DFT results

We ran rVV10 on HfSnS4 (hafnium tin sulfide) (C2/m, #12) and found that its bulk modulus is 37 GPa.
We ran MS1 on intermetallic Mo3Co (Pm-3n, #223) and found that its volume is 14.4 Å³ per atom.
When Hf2TiN2 (hafnium titanium nitride) (C2/m, #12) is calculated with HSE, the volume is 12.9 Å³ per atom.
When Hf2C (hafnium carbide) (P-3m1, #164) is calculated with DFT-LDA, the density of states within about 0.2 eV of the Fermi level is 0.682 states/eV per atom and the mean Fermi velocity is 3.212 10⁵ m/s.
We ran GGA-PBEsol on Sn2Ge3C (P3m1, #156) (+2.4% biaxial strain in the (10-10) plane) (remark: without LO-TO splitting) and found that its highest zone-center phonon is 557 cm⁻¹.
We ran GGA-PBEsol on intermetallic BaAg2Sn3 (P6/mmm, #191) and found that its density of states within about 0.2 eV of the Fermi level is 0.432 states/eV per atom, its shear modulus (Hill average) is 15.27 GPa, its Young's modulus (Hill average) is 41.97 GPa, its elastic constant C11 is 69.33 GPa, its elastic constant C12 is 42.79 GPa and its elastic constant C13 is 44.13 GPa.
When Ba6HfO8 (barium hafnium oxide) (Fm-3m, #225) (at 1 GPa) is calculated with HSE, the computed smallest direct gap is 3.860 eV.
We ran LC-ωPBE on MgPb2SnSe2S2 (P2/m, #10) and found that its computed band gap is 3.78 eV.
We ran HSE on Hf3NbBi2P2 (hafnium niobium bismuth phosphide) (P3m1, #156) (on the lattice of Hf3ZrBi2P2) and found that its computed band gap is 0.00 eV.
We ran GGA-PBEsol on intermetallic Y4CuAg3Sn2 (Cm, #8) and found that its formation energy is -0.50 eV per atom.
When YIn2ScN4 (yttrium indium scandium nitride) (Pm, #6) is calculated with GGA-PBEsol, the volume is 15.6 Å³ per atom.
When MoP2 (orthorhombic Cmc21) is measured, the band gap is 0 eV (metallic, no gap). We ran LDA (VWN) on MoP2 (molybdenum phosphide) (C2/m, #12) and found that its computed band gap is 0.00 eV.
We ran SevenNet-l3i5 (machine-learned potential) on Er2SbO2 (I4/mmm, #139) (on the lattice of La2SbO2) (remark: without LO-TO splitting) and found that its highest zone-center phonon is 416 cm⁻¹.
We ran r²SCAN on ordered AlP0.75As0.25 (P-4m2, #115) (-1.6% uniaxial strain along [100]) (remark: without LO-TO splitting) and found that its highest zone-center phonon is 476 cm⁻¹.
We ran GGA-PBEsol on intermetallic CaLa2Zn (P4/mmm, #123) (-0.8% biaxial strain in the (100) plane) and found that its lowest optical phonon at the zone centre (negative if imaginary) is 75.02 cm⁻¹.
We ran r²SCAN on ScPO4 (P2/c, #13) and found that its formation energy is -2.78 eV per atom.
We ran r²SCAN on VPtSi (vanadium platinum silicide) (P6_3/mmc, #194) and found that its density is 10.61 g/cm³, its mean distance to the nearest neighbour is 2.553 Å, its lattice constant a is 4.205 Å, its lattice constant c is 5.604 Å and its mean distance from the Pt site to its 7 nearest neighbours is 2.642 Å.
When SnZnTe2 (tin zinc telluride) (R3m, #160) is calculated with r²SCAN+rVV10, the computed band gap is 0.20 eV.
When B2 NiMn (+1.5% uniaxial strain along [111]) is calculated with GGA-PBEsol, the lowest optical phonon at the zone centre (negative if imaginary) is 244.4 cm⁻¹.
We ran GGA-PBEsol on stannite Cu2HgGeS4 and found that its lowest optical phonon at the zone centre (negative if imaginary) is 44.63 cm⁻¹.
We ran PET-OMAD-S+D3(BJ) (machine-learned potential) on RbIBr2 (R-3m, #166) and found that its elastic constant C44 is 5.06 GPa, its Poisson's ratio (Hill average) is 0.356, its longitudinal speed of sound in a polycrystal is 2.191 km/s, its transverse speed of sound in a polycrystal is 1.035 km/s and its elastic Debye temperature is 107.7 K.
When Mg2HgZn2S5 (R3m) is calculated with r²SCAN, the lattice constant a is 3.955 Å, the lattice constant c is 48.79 Å, the density is 4.072 g/cm³ and the mean distance to the nearest neighbour is 2.398 Å.
We ran r²SCAN on Ag2HgBr2I2 (P1, #1) and found that its volume is 35.1 Å³ per atom.
When YTiNO2 (I2_12_12_1, #24) is calculated with HSE, the hole mass (harmonic mean over directions) is 0.850 m_e.